{"compound": "Ru", "system": "(001) film, about 9 Å thick", "method": "r2SCAN", "electron work function [eV]": 4.8}
{"compound": "Ag1 Cr1 S2 (112̄0) surface", "space_group": "R3m, rhombohedral", "system": "3.5 Å slab", "method": "PBEsol", "electron work function [eV]": 4.8}
{"compound": "C3 Hf2 Zr1 (101̄0) surface", "space_group": "P3̄m1, trigonal", "system": "11.3 Å slab", "method": "PBEsol", "electron work function [eV]": 3.9}
{"compound": "Co1 Fe2", "system": "(010) slab, approx. thickness: 8 Å, orientation: {110} (parent cubic basis), substitution: Al for outermost Fe", "method": "r2SCAN", "electron work function [eV]": 4.4}
{"compound": "Bi4 Ge1 Sn1 Te8", "space_group": "Cm, monoclinic", "system": "2D sheet, thickness of 2 layers", "method": "PBE+D3", "remark": "doubtful", "electron work function [eV]": 5.1}
{"compound": "C1 Ge3 Si3 Sn1 (010) surface", "space_group": "Cm, monoclinic", "system": "9.5 Å slab", "method": "PBE", "electron work function [eV]": 4.5}
{"compound": "Co2 Cu1 (101̄0) surface", "space_group": "P3̄m1, trigonal", "system": "4.3 Å slab", "method": "PBEsol", "electron work function [eV]": 4.7}
{"compound": "H1 Ta1 V1 (010) surface", "space_group": "Fdd2, orthorhombic", "system": "4.5 Å slab", "method": "LDA", "electron work function [eV]": 4.4}
{"compound": "Bi1 Sb1 Te3", "system": "Bi-site Si (Si_Bi) in a sheet, 12.5% Si-doped", "method": "PBEsol+D3(BJ)", "electron work function [eV]": 4.8}
{"compound": "FeB-type YNi (010) surface", "system": "6.2 Å slab", "method": "PBE", "electron work function [eV]": 3.5}
{"compound": "Li9Al4", "space_group": "P-1", "system": "(100) surface, 13.0 Å film", "method": "PBE+D3(BJ)", "electron work function [eV]": 3.7}
{"compound": "orthorhombic WTe₂", "system": "2D sheet, 1-layer-thick film", "method": "LDA", "electron work function [eV]": 4.6, "measured": "WTe2 (Pmn21): work function 4.9 eV ((001) face, laser ARPES)"}
{"compound": "Al1 Sc2", "system": "(101̄0) slab, around 13 angstroms thick, outermost scandium swapped out for zirconium", "method": "PBE", "electron work function [eV]": 4.0}
{"compound": "Co1 Rh1 (112̄0) surface", "space_group": "P6̄m2, hexagonal", "system": "5.3 Å slab", "method": "PBEsol", "electron work function [eV]": 4.6}
{"compound": "C1 Nb1 V1 (112̄0) surface", "space_group": "P3m1, trigonal", "system": "7.5 Å slab", "method": "PBEsol", "electron work function [eV]": 3.5}
{"compound": "dhcp Al (0001) surface", "space_group": "P6₃/mmc, hexagonal", "system": "16.5 Å slab", "method": "PBEsol+D3(BJ)", "electron work function [eV]": 4.1, "measured": "Al (fcc, Fm-3m): work function 4.19 eV"}
{"compound": "rhombohedral graphite (C)", "space_group": "R-3m", "system": "sheet, 1 layer", "method": "rev-vdW-DF2", "electron work function [eV]": 4.4, "measured": "C (graphene, P63/mmc): work function 4.34 eV (monolayer, film)"}
{"compound": "Al4 S1 Se1 Te2", "system": "S-site P (P_S) in a sheet, substitution level 1/4", "method": "PBE+rVV10L", "remark": "doubtful", "electron work function [eV]": 4.9}
{"compound": "S2 Ta1", "system": "2D sheet", "method": "r2SCAN", "electron work function [eV]": 5.2}
{"compound": "P2 Pd1 (001) surface", "space_group": "C2/c, monoclinic", "system": "12.4 Å slab", "method": "PBEsol", "electron work function [eV]": 5.1}
{"compound": "hexagonal MoP (112̄0) surface", "system": "9.7 Å slab", "method": "PBE", "electron work function [eV]": 4.6}
{"compound": "Cu1 Ga1 O2", "system": "O-site F (F_O) (site 3 of 4) in a sheet, 25% F-doped", "method": "PBE+D3(BJ)", "remark": "doubtful", "electron work function [eV]": 5.0}
{"compound": "TaP", "space_group": "P-6m2", "system": "(11-20) surface, 6.6 Å film", "method": "PBEsol", "electron work function [eV]": 4.2}
{"compound": "Co1 Cu1 Ti2 (010) surface", "space_group": "P2₁/m, monoclinic", "system": "7.5 Å slab", "method": "PBEsol", "electron work function [eV]": 3.2}
{"compound": "C3 Hf1 Ta2 (010) surface", "space_group": "Immm, orthorhombic", "system": "6.7 Å slab", "method": "PBEsol", "electron work function [eV]": 3.4}
{"compound": "bcc Cr (111) surface", "system": "4.9 Å slab", "method": "WC", "electron work function [eV]": 4.2, "measured": "Cr (Im-3m): work function 4.5 eV (in vacuum)"}
{"compound": "Cr2GaC MAX phase", "space_group": "P63/mmc", "system": "(10-10) surface, 9.8 Å film", "method": "PBEsol", "electron work function [eV]": 4.0}
{"compound": "Al2 Cu1 (110) surface", "space_group": "Pmmm, orthorhombic", "system": "6.5 Å slab", "method": "MS2", "electron work function [eV]": 4.3}
{"compound": "Ni1 Pt1 Si2 (010) surface", "space_group": "Pmc2₁, orthorhombic", "system": "5.8 Å slab", "method": "PBEsol", "electron work function [eV]": 4.8}
{"compound": "Al4 Cu1 Rh1 (100) surface", "space_group": "I422, tetragonal", "system": "9.1 Å slab", "method": "PBEsol", "electron work function [eV]": 4.3}
{"compound": "Mo1 Si6 W2 (001) surface", "space_group": "C222, orthorhombic", "system": "19.8 Å slab", "method": "PBE", "electron work function [eV]": 4.2}
{"compound": "Nb2SC MAX phase", "space_group": "P63/mmc", "system": "(11-20) surface, 8.2 Å film", "method": "PBEsol", "electron work function [eV]": 4.1}